Compound & Space group & Case & measured & Functional & Remark & Highest zone-center phonon [cm-1] \\
\hline
MgRhAs2 & R3m & - & - & PET-OMat-S (machine-learned potential) & without LO-TO splitting & 250 \\
HfTaTi$_{6}$Si$_{8}$ & Pmm2, orthorhombic & - & - & SevenNet-l3i5 (machine-learned potential) & without LO-TO splitting & 354 \\
Re$_{2}$AlB$_{2}$ & Cmmm, orthorhombic & - & - & DFT-PBEsol & without LO-TO splitting & 769 \\
wurtzite AlP & P63mc & - & - & DFT (LDA) & without LO-TO splitting & 440 \\
neodymium iron boride NdFe3B4 & Pm & - & - & MACE-MPA-0 (machine-learned potential) & without LO-TO splitting & 702 \\
TiSiC$_{2}$ & P3m1, trigonal & - & - & MACE-MPA-0 (machine-learned potential) & without LO-TO splitting & 682 \\
AlBN$_{2}$ & P3m1, trigonal & (0001) in-plane biaxial strain of -2% & - & DFT-PBEsol & without LO-TO splitting & 1025 \\
LaPd$_{2}$As$_{2}$ & I4/mmm, tetragonal & (001) in-plane biaxial strain of +1% & - & DFT (LDA) & without LO-TO splitting & 244 \\
FeCo$_{2}$Pd & Pmmm, orthorhombic & - & - & EAM (force field) & without LO-TO splitting & 279 \\
TiSiO$_{4}$ & Pmc2$_{1}$, orthorhombic & - & - & MACE-MPA-0 (machine-learned potential) & without LO-TO splitting & 1068 \\
IrSn$_{2}$ & Fm$\bar{3}$m, cubic & - & - & PW91 & without LO-TO splitting & 146 \\
BaTiO$_{3}$ & Amm2, orthorhombic & -1.5% [010] uniaxial strain & unstrained BaTiO3 (Amm2): highest zone-centre phonon = 532 cm⁻¹ (Raman scattering) & rigid-ion Morse (force field) & doubtful; without LO-TO splitting & 664 \\
CsSnClI$_{2}$ & Pmmm, orthorhombic & - & - & DFT-PBE & without LO-TO splitting & 110 \\
MnFePtPd & Cmmm, orthorhombic & - & - & MACE-MPA-0 (machine-learned potential) & without LO-TO splitting & 235 \\
Ca$_{3}$CSe & Pm$\bar{3}$m, cubic & - & - & PET-OMat-S (machine-learned potential) & without LO-TO splitting & 374 \\
TiSe$_{2}$ & - & two-dimensional (2D) nanosheet, lattice parameters set to SnSe$_{2}$ values & - & DFT-PBEsol & without LO-TO splitting & 229 \\
BaHfSb$_{2}$S$_{2}$ & P4mm, tetragonal & - & - & PET-MAD-S 1.6 (machine-learned potential) & without LO-TO splitting & 291 \\
TiCo$_{2}$Mn & Fm$\bar{3}$m, cubic & - & - & DFT (LDA) & without LO-TO splitting & 272 \\
zincblende GaAs & F$\bar{4}$3m, cubic & applied [110]–[001] shear of +2.25% & unstrained GaAs (F-43m): highest zone-centre phonon = 267.5 cm⁻¹ (zone-centre TO phonon) & optB88-vdW & without LO-TO splitting & 257 \\
InSrH3 & Pm-3m & - & - & PET-OMat-S (machine-learned potential) & without LO-TO splitting & 294 \\
KIn$_{2}$Cl$_{3}$ & Immm, orthorhombic & - & - & DFT-PBE & without LO-TO splitting & 128 \\
Ga$_{2}$AlAs$_{2}$Sb & Imm2, orthorhombic & - & - & DFT (LDA) & without LO-TO splitting & 363 \\
TiRuIrAl & P4mm, tetragonal & ε = +2% along [110], all other strain components zero & - & DFT (r2SCAN) & without LO-TO splitting & 407 \\
SnCSi & C2/m, monoclinic & - & - & PET-OMat-S (machine-learned potential) & without LO-TO splitting & 946 \\
MoSSe & - & sheet & - & DFT-PBEsol & without LO-TO splitting & 439 \\
Ti$_{4}$MoCAs$_{4}$ & P3m1, trigonal & - & - & PET-OMat-S (machine-learned potential) & without LO-TO splitting & 526 \\
GaInAsN & R3m, rhombohedral & - & - & PET-OMAD-S (machine-learned potential) & without LO-TO splitting & 477 \\
Cd$_{3}$Hg$_{3}$S$_{5}$Se & P3m1, trigonal & - & - & PET-OMAD-S (machine-learned potential) & without LO-TO splitting & 289 \\
Ta$_{6}$CN$_{2}$ & P312, trigonal & - & - & DFT-PBE & without LO-TO splitting & 676 \\
ordered Cd$_{0.5}$Zn$_{0.5}$Se & P3m1, trigonal & lattice parameters set to CdZnS$_{2}$ values & - & DFT-PBEsol & without LO-TO splitting & 263 \\
wurtzite ZnO & - & - & highest zone-centre phonon = 552 cm⁻¹ (the silent B1 mode, at 10 K, by inelastic neutron scattering, on a single crystal) & MACE-MPA-0+D3(BJ) (machine-learned potential) & without LO-TO splitting & 521 \\
ordered Si$_{0.5}$Ge$_{0.5}$ & I$\bar{4}$m2, tetragonal & (001) in-plane biaxial strain of -2.4% & Si0.5Ge0.5 (diamond-type random alloy, Fd-3m): highest zone-centre phonon = 490 cm⁻¹ (film, 300 K, Raman scattering) & RPBE & without LO-TO splitting & 472 \\